Calculated properties

At the r2SCAN meta-GGA level, NaLi2LaBi2 intermetallic (P-3m1) shows a hole mass (harmonic mean over directions) of 0.271 m_e.
At the mBEEF level, AuCu3 (P63/mmc) shows a volume of 13 Å³ per atom. When AuCu3 (Pm-3m) is measured, the volume is 13.08 Å³/atom (diffraction).
According to DFT-LDA, PdNiCuAl (I-4m2) has a calculated band gap of 0.0 eV.
According to HSE06 hybrid DFT, RbK2LuBr6 (rubidium potassium lutetium bromide) (R3) has a formation energy of -2.0 eV per atom.
At the DD-r2SCANH level, HgZn3Se2Te2 (Pm) shows a calculated smallest direct gap of 1.086 eV.
According to r2SCAN meta-GGA, Ce6Ga2ON (Fm-3m) has a magnetic moment of 0.6 μB per atom.
According to DFT-LDA, Ti2AgCu (P4mm) has a density of states within about 0.4 eV of the Fermi level of 0.635 states/eV per atom.
According to r2SCAN meta-GGA, InAl3P2Sb2 (P-4m2) (on the lattice of InGa3P2Sb2) has a lowest optical phonon at the zone centre (negative if imaginary) of 60.96 cm⁻¹.
According to DFT (PBEsol), RbAg2Cl3 (rubidium silver chloride) (Immm) has a transverse speed of sound in a polycrystal of 1.329 km/s and an elastic Debye temperature of 151.1 K.
At the DFT-LDA level, Sr2SnI6 (strontium tin iodide) (C2/m) shows a lowest optical phonon at the zone centre (negative if imaginary) of 13.14 cm⁻¹.
According to DFT (PBEsol), Cu2CrInO4 (copper chromium indium oxide) (C2/m) (remark: not the ground state) has a magnetic moment of 0.0 μB per atom.
According to HISS, ZrTi5Sn2 intermetallic (I4/mmm) has a density of states within about 0.4 eV of the Fermi level of 0.793 states/eV per atom and a highest zone-centre vibration of the computed cell of 269.3 cm⁻¹.